We ran a learned potential, harmonic, on a structure that the potential relaxed and DFT didn't on B₄Ca₄KNa₃O₁₂ (R3, No. 146) and found that its minimum optical mode frequency at Γ from a machine-learning force field (MLFF, imaginary modes negative) is 71 cm^-1, its MLIP highest zone-center phonon frequency without the non-analytical correction is 1285 cm^-1, its minimum phonon frequency over cell-doubling q-points with a machine-learned interatomic potential (negative values denote imaginary frequencies) is 53 cm^-1, its most negative phonon frequency (MLIP, 0 if no imaginary modes) is 0 cm^-1, its maximum phonon frequency (machine-learning potential) is 1332 cm^-1 and its average vibrational frequency calculated with a machine-learned force field is 452 cm^-1.
When GaNb₈Ti (R3m, No. 160) is calculated with a learned potential, harmonic, on a structure that the potential relaxed and DFT didn't, the minimum optical mode frequency at Γ from a machine-learning force field (MLFF, imaginary modes negative) is 74 cm^-1, the MLIP highest zone-center phonon frequency without the non-analytical correction is 231 cm^-1, the minimum phonon frequency over cell-doubling q-points with a machine-learned interatomic potential (negative values denote imaginary frequencies) is 37 cm^-1, the most negative phonon frequency (MLIP, 0 if no imaginary modes) is 0 cm^-1, the maximum phonon frequency (machine-learning potential) is 233 cm^-1 and the average vibrational frequency calculated with a machine-learned force field is 158 cm^-1.
We ran PET-MAD, harmonic (on a structure that the potential relaxed and DFT didn't) on Cu₂LaPt₃ (P6/mmm, No. 191) (element: La) and found that its minimum optical mode frequency at Γ from a machine-learning force field (MLFF, imaginary modes negative) is 37 cm^-1, its MLIP highest zone-center phonon frequency without the non-analytical correction is 266 cm^-1, its minimum phonon frequency over cell-doubling q-points with a machine-learned interatomic potential (negative values denote imaginary frequencies) is -8 cm^-1, its most negative phonon frequency (MLIP, 0 if no imaginary modes) is -8 cm^-1 and its maximum phonon frequency (machine-learning potential) is 275 cm^-1.
We ran a learned potential, harmonic, on a structure that the potential relaxed and DFT didn't on Nb3Ge2 (P4/mbm) (element: Ge) and found that its minimum optical mode frequency at Γ from a machine-learning force field (MLFF, imaginary modes negative) is 91 cm^-1, its MLIP highest zone-center phonon frequency without the non-analytical correction is 294 cm^-1, its minimum phonon frequency over cell-doubling q-points with a machine-learned interatomic potential (negative values denote imaginary frequencies) is 74 cm^-1, its most negative phonon frequency (MLIP, 0 if no imaginary modes) is 0 cm^-1, its maximum phonon frequency (machine-learning potential) is 305 cm^-1 and its average vibrational frequency calculated with a machine-learned force field is 191 cm^-1.
We ran PET-MAD, harmonic (on a structure that the potential relaxed and DFT didn't) on H₂LiPt (R3̄m, No. 166) and found that its minimum optical mode frequency at Γ from a machine-learning force field (MLFF, imaginary modes negative) is 286 cm^-1, its MLIP highest zone-center phonon frequency without the non-analytical correction is 2257 cm^-1, its minimum phonon frequency over cell-doubling q-points with a machine-learned interatomic potential (negative values denote imaginary frequencies) is 62 cm^-1, its most negative phonon frequency (MLIP, 0 if no imaginary modes) is 0 cm^-1, its maximum phonon frequency (machine-learning potential) is 2257 cm^-1 and its average vibrational frequency calculated with a machine-learned force field is 756 cm^-1.
We ran a learned potential, harmonic, on a structure that the potential relaxed and DFT didn't on NaLiSO4 (P-3) and found that its minimum optical mode frequency at Γ from a machine-learning force field (MLFF, imaginary modes negative) is 29 cm^-1, its MLIP highest zone-center phonon frequency without the non-analytical correction is 1222 cm^-1, its minimum phonon frequency over cell-doubling q-points with a machine-learned interatomic potential (negative values denote imaginary frequencies) is 31 cm^-1, its most negative phonon frequency (MLIP, 0 if no imaginary modes) is 0 cm^-1, its maximum phonon frequency (machine-learning potential) is 1289 cm^-1 and its average vibrational frequency calculated with a machine-learned force field is 475 cm^-1.
We ran a learned potential, harmonic, on a structure that the potential relaxed and DFT didn't on GdH₆NiOs (F4̄3m, No. 216) (element: H) and found that its minimum optical mode frequency at Γ from a machine-learning force field (MLFF, imaginary modes negative) is -218 cm^-1, its MLIP highest zone-center phonon frequency without the non-analytical correction is 2013 cm^-1, its minimum phonon frequency over cell-doubling q-points with a machine-learned interatomic potential (negative values denote imaginary frequencies) is -203 cm^-1, its most negative phonon frequency (MLIP, 0 if no imaginary modes) is -218 cm^-1 and its maximum phonon frequency (machine-learning potential) is 2013 cm^-1.
As measured, O5V2 (Pmmn) has a highest zone-centre phonon of 992 cm⁻¹ (Raman spectroscopy). We ran a learned potential, harmonic, on a structure that the potential relaxed and DFT didn't on O₅V₂ (P4/nmm, No. 129) and found that its minimum optical mode frequency at Γ from a machine-learning force field (MLFF, imaginary modes negative) is -74 cm^-1, its MLIP highest zone-center phonon frequency without the non-analytical correction is 1018 cm^-1, its minimum phonon frequency over cell-doubling q-points with a machine-learned interatomic potential (negative values denote imaginary frequencies) is -153 cm^-1, its most negative phonon frequency (MLIP, 0 if no imaginary modes) is -153 cm^-1 and its maximum phonon frequency (machine-learning potential) is 1052 cm^-1.
We ran a learned potential, harmonic, on a structure that the potential relaxed and DFT didn't on Cd₄Sn₄Sr (P4/mmm, No. 123) (element: Sr) and found that its minimum optical mode frequency at Γ from a machine-learning force field (MLFF, imaginary modes negative) is -19 cm^-1, its MLIP highest zone-center phonon frequency without the non-analytical correction is 149 cm^-1, its minimum phonon frequency over cell-doubling q-points with a machine-learned interatomic potential (negative values denote imaginary frequencies) is -14 cm^-1, its most negative phonon frequency (MLIP, 0 if no imaginary modes) is -19 cm^-1 and its maximum phonon frequency (machine-learning potential) is 171 cm^-1.
When CuGe₂LaNi (I4̄m2, No. 119) is calculated with PET-MAD, harmonic (on a structure that the potential relaxed and DFT didn't), the minimum optical mode frequency at Γ from a machine-learning force field (MLFF, imaginary modes negative) is 52 cm^-1, the MLIP highest zone-center phonon frequency without the non-analytical correction is 222 cm^-1, the minimum phonon frequency over cell-doubling q-points with a machine-learned interatomic potential (negative values denote imaginary frequencies) is 42 cm^-1, the most negative phonon frequency (MLIP, 0 if no imaginary modes) is 0 cm^-1, the maximum phonon frequency (machine-learning potential) is 222 cm^-1 and the average vibrational frequency calculated with a machine-learned force field is 141 cm^-1.
We ran a learned potential, harmonic, on a structure that the potential relaxed and DFT didn't on γ-HZr (element: H) and found that its minimum optical mode frequency at Γ from a machine-learning force field (MLFF, imaginary modes negative) is 150 cm^-1, its MLIP highest zone-center phonon frequency without the non-analytical correction is 1358 cm^-1, its minimum phonon frequency over cell-doubling q-points with a machine-learned interatomic potential (negative values denote imaginary frequencies) is 74 cm^-1, its most negative phonon frequency (MLIP, 0 if no imaginary modes) is 0 cm^-1, its maximum phonon frequency (machine-learning potential) is 1364 cm^-1 and its average vibrational frequency calculated with a machine-learned force field is 710 cm^-1.
When BiCdHSr (P3̄m1, No. 164) (element: Sr) is calculated with PET-OMAD, harmonic, on a structure that the potential relaxed and DFT didn't, the minimum optical mode frequency at Γ from a machine-learning force field (MLFF, imaginary modes negative) is 45 cm^-1, the MLIP highest zone-center phonon frequency without the non-analytical correction is 1259 cm^-1, the minimum phonon frequency over cell-doubling q-points with a machine-learned interatomic potential (negative values denote imaginary frequencies) is -11 cm^-1, the most negative phonon frequency (MLIP, 0 if no imaginary modes) is -20 cm^-1 and the maximum phonon frequency (machine-learning potential) is 1259 cm^-1.